First-principles data

Crystal	Symmetry	System	Method	Remark	Result	experimental value
GeTe	P63/mmc	(10-10) surface, 7.4 Å film	PBEsol	-	surface energy 0.30 J/m2	-
(101̄0)-oriented wurtzite GaN surface	P6₃mc, No. 186	11.2 Å thick film	PBE	-	electron affinity 4.20 eV	electron affinity = 4.06 eV ((10-10) face, scanning tunnelling spectroscopy in vacuum)
Ba2NaAgCu2O4	P-1	-	PBE	-	elastic Debye temperature 210.2 K	-
indium gallium zinc oxide (InGaZnO₄)	R3m, No. 160	(112̄0) face, 5.0 Å thick film	PBEsol	doubtful: the cells may differ in a second way, such as a distortion that only some of them made, so their differences needn't come from the stated change	shortest distance between two atoms 1.839 Å	-
InSb-I	-	neutral In-on-Sb antisite defect, 32-atom simulation cell, Sb-rich chemical potentials	LDA	-	defect formation energy 1.15 eV	-
NaI	Fm-3m	(110) surface, 6.8 Å film	PET-OMat-S (machine-learned potential)	-	surface energy 0.20 J/m2	-
Cd₃Zn₃S₅Se	P3m1, No. 156	neutral vacant S site (site 3 of 5), supercell size: 36 atoms	PBEsol	-	mean outward shift of the defect site's first shell of neighbours 0.005 Å; largest shift of a host atom 0.770 Å	-
strontium cadmium antimonide (SrCd₂Sb₂)	P3̄m1, No. 164	-	r2SCAN	-	calculated band gap 0.37 eV	-
MgZn3O4	Pm-3m	neutral O vacancy (next to 2 Mg and 4 Zn), 32-atom cell	PBE0@PBE	-	calculated widest gap near the Fermi level 3.051 eV; calculated gap between filled and empty levels 3.051 eV	MgZn3O4 (alloy, P63mc): band gap = 3.83 eV (film, optical absorption)
PbF2	P41212	(001) surface, 12.1 Å film	LDA	-	calculated band gap 4.13 eV	bulk PbF2 (Fm-3m): band gap = 5.84 eV (298 K, reflectance)
CoPt	C2/m	(001) surface, 8.8 Å film	PBEsol	-	net moment 1.17 μB/atom	-
TiSiC₂	P3m1, No. 156	P replacing C (site 6 of 6), substituted fraction x = 1/24	HSE06+D3(BJ)	doubtful	net spin moment of the cell 0.500 μB; largest spin moment on one atom 0.088 μB	-